With PBEsol, we obtain for cubic In2 Pd1 (space group Fm$\bar{3}$m, No. 225) a density of states within about 0.2 eV of the Fermi level of 0.375 states/eV per atom, a mean Fermi velocity of 11.69 10⁵ m/s, a shear modulus (Hill average) of 27.49 GPa, a Young's modulus (Hill average) of 74.95 GPa, an elastic constant C11 of 125.1 GPa and an elastic constant C12 of 74.28 GPa.

Calculations on CsTlCu2Br3Cl (space group P1) (-2.4% biaxial strain in the (001) plane) with PBEsol yield a volume of 32.3 Å³ per atom.

Calculations on rhombohedral Al3 In1 P2 Sb2 (space group R3m, No. 160) ((0001) in-plane biaxial strain of +1.5%, no out-of-plane cell relaxation) with HSE06 (remark: without LO-TO splitting) yield a highest zone-center phonon of 429 cm⁻¹.

With PBEsol, we obtain for cubic Te1 Zr3 (space group Pm$\bar{3}$m, No. 221) (remark: without LO-TO splitting) a highest zone-center phonon of 204 cm⁻¹.

With PBEsol, we obtain for Ge3C (space group P63mc) (remark: without LO-TO splitting) a highest zone-center phonon of 615 cm⁻¹.

With PBEsol, we obtain for YSc3Pt4Sb4 (space group P-43m) (remark: doubtful) a static dielectric constant of 20.6.

With LDA, we obtain for rhombohedral In4 P1 Sb3 (space group R3m, No. 160) a formation energy of -0.10 eV per atom.

With WC, we obtain for tetragonal Li4 S4 Zr1 (space group I$\bar{4}$2m, No. 121) a volume of 21.6 Å³ per atom.

Calculations on CdI2-type tin(IV) selenide (under 2 GPa pressure) with HSE06+D3(BJ) yield a calculated band gap of 1.07 eV. In the lab, SnSe2 (CdI2 type (C6), P-3m1) at ambient pressure shows a band gap of 1.0 eV (indirect).

Calculations on GeO2 (space group Ama2) with PBEsol yield a bulk modulus of 29 GPa. Measurements on GeO2 (rutile, P42/mnm) find a bulk modulus of 258.85 GPa (293 K, adiabatic, Hill average of single-crystal constants, ultrasonic pulse).

With PBEsol, we obtain for tetragonal Au2 B2 C1 La1 (space group I4/mmm, No. 139) a formation energy of -0.28 eV per atom.

With r²SCAN, we obtain for tetragonal silver indium telluride (space group P$\bar{4}$m2, No. 115) a volume of 34.0 Å³ per atom. Experiment gives AgInTe2 (I-42d) a volume of 33.02 Å³/atom (diffraction).